When ThSbTe in P4/nmm is calculated with r²SCAN, the C33 is 122.1 GPa, the C44 is 36.95 GPa, the ν_VRH is 0.289, the aggregate compressional wave velocity V_P is 3.703 km/s, the v_t (polycrystal) is 2.018 km/s and the Debye temperature derived from elastic moduli is 215.1 K.
When Sb2Se2Te in R-3m ((0001) plane strained biaxially by +1%) is calculated with LDA (VWN) (remark: doubtful: the gap is so narrow that the bands may be crossed or inverted), the computed E_g^dir is 0.045 eV.
We ran GFN1-xTB (tight binding) on ordered Al0.5Ga0.5P in P-4m2 and found that its C44 is 41.48 GPa, its ν_VRH is 0.294, its empirically estimated Vickers hardness is 5.033 GPa, its aggregate compressional wave velocity V_P is 6.170 km/s, its v_t (polycrystal) is 3.334 km/s and its Debye temperature derived from elastic moduli is 395.6 K.
We ran PBEsol on Ba3Sn2As4 (barium tin arsenide) in P21/c (ε = +3.6% along [001], all other strain components zero) (remark: doubtful: the k-points may have missed a band edge, or a crossing of bands) and found that its computed VBM–CBM gap is 0.68 eV.
We ran PBEsol on BaPbZr2O6 (barium lead zirconium oxide) in Amm2 ((100) plane strained biaxially by -3%) and found that its strain energy per atom is 29.45 meV per atom and its direction-averaged in-plane stress σ_ip (positive for tension) is -11.32 GPa.
We ran RPBE on Pb5C3Ge2 in R3m (under an applied pressure of 2.5 GPa) and found that its volume is 24.1 Å³ per atom.
When Cu4In7Sn intermetallic in P-43m is calculated with PBE, the volume is 21.6 Å³ per atom.
We ran PBE on ZrNF in P4/nmm (remark: doubtful: it includes the strain energy of another functional's geometry) and found that its energy relative to the ordered F-43m structure is -168.2 meV per atom.
When La2BiFeO6 in R-3 is calculated with MACE-MPA-0 (machine-learned potential) (remark: without LO-TO splitting), the maximum zone-center phonon frequency (no LO-TO splitting) is 511 cm^-1.
We ran PBEsol on BaSrZrSnO6 in F-43m (+2.4% biaxial strain parallel to (001), zero out-of-plane strain) and found that its nearest-neighbor distance averaged over all atoms is 2.257 Å, its minimum distance from O to its nearest neighbors is 2.054 Å and its longest O–neighbour distance in the first coordination sphere is 2.115 Å.
We ran PET-OMat-S (machine-learned potential) on orthorhombic perovskite BaPbO3 ((001) plane strained biaxially by +1.6%) and found that its strain energy per atom is 4.316 meV per atom and its direction-averaged in-plane stress σ_ip (positive for tension) is 2.572 GPa.
When NbPt3 intermetallic in Pm-3m is calculated with MACE-MPA-0 (machine-learned potential) (remark: without LO-TO splitting), the maximum zone-center phonon frequency (no LO-TO splitting) is 146 cm^-1.
When Ge3HfTi2O9 in P4/mmm is calculated with r²SCAN, the computed E_g^dir is 1.877 eV.
We ran r²SCAN on a 2D sheet of ordered W0.5Mo0.5S1.5Se0.5 (-1.6% in-plane uniaxial strain perpendicular to the shortest lattice vector) (remark: doubtful) and found that its ionization energy is 6.04 eV.
We ran r²SCAN on ordered InP0.6As0.4 in Cm and found that its orientationally averaged effective hole mass (harmonic average) is 0.116 m0.
Measurements on Ba2PbO4 (I4/mmm) find a volume of 17.44 Å³/atom (diffraction). When Ruddlesden-Popper Ba2PbO4 is calculated with PBEsol, the volume is 17.6 Å³ per atom.